DFT results

formula & symmetry & case & experiment & theory & remark & result \\
\hline
Co2WAl3 & #115 & - & - & DFT (PBEsol) & - & atomic volume 15 Å^3/atom \\
YbNi2O4 & C2/m & - & - & DFT (r2SCAN) & - & formation energy from the elements -1.7 eV/atom \\
Ca2CrSbO6 & #12 & spins parallel & - & optPBE-vdW & - & atomic volume 12 Å^3/atom \\
Co2Ga3 & #164 & +2% uniaxial strain along [0001] & - & SevenNet-0 (machine-learned potential) & - & strain energy 3.120 meV/atom; σ (uniaxial, tension positive) 3.600 GPa \\
Pt5Se9Te & Cm & -2.4% uniaxial strain along [001] & - & r²SCAN+D3(BJ) & - & atomic volume 21 Å^3/atom \\
Na3Ca3Sb2Bi & #189 & - & - & DFT (PBEsol) & - & ρ_calc 4.124 g cm⁻³; mean nearest-neighbour distance 3.156 Å; lattice constant a 7.975 Å; unit-cell parameter c 4.691 Å; mean distance d_avg of the 15 nearest atoms from the Ca site 3.690 Å \\
Ti2RuNi2Ag5 & #123 & - & - & DFT (PBEsol) & - & shear sound speed (polycrystalline) 2.346 km/s; elastic Debye temperature θD 319.2 K \\
MgCd2Te3 & Cm & Imm2 order & - & hybrid DFT (HSE06) & - & atomic volume 35 Å^3/atom \\
L12 Cu3Ag & #221 & - & - & optB86b-vdW & - & atomic volume 13 Å^3/atom \\
MnHgF2 & #12 & +3% biaxial strain in the (001) plane & - & hybrid DFT (HSE06) & - & computed bandgap energy 1.1 eV \\
HfZrCo2Cu2Zn2 & #115 & - & - & DFT (r2SCAN) & - & DOS within ~0.2 eV of EF 0.444 states/eV per atom; spin polarization near EF 10.21 %; max. atomic spin moment ms 1.501 Bohr magnetons \\
tin selenide & #221 & - & - & DFT (PBEsol) & - & DOS within ~0.2 eV of EF 0.512 states/eV per atom \\
copper aluminum disulfide & #84 & - & CuAlS2 (I-42d): electron mass 0.12 m_e (single crystal, exciton reflectivity analysis) & WC & doubtful: it relaxed to a cell whose proportions differ from the given one's by over 8% & electron effective mass m* 0.60 m0 \\
LuHBrI & #164 & P-3m1 order with 15% unlike pairs & - & rev-vdW-DF2 & - & formation energy from the elements -1.5 eV/atom \\
FeCoPdNi & #10 & -0.5% biaxial strain in the (001) plane & unstrained Fe0.25Co0.25Ni0.25Pd0.25 (alloy, Fm-3m): saturation moment per atom 1.458 μB (50 K, isothermal magnetization curve) & WC & - & magnetic moment 1.4 μ_B/atom \\
VCrGaC & P3m1 & P3m1 order with 17% unlike pairs & - & DFT (PBEsol) & - & DOS within ~0.4 eV of EF 0.741 states/eV per atom; ΔE vs. P63mc order 0.541 meV/atom \\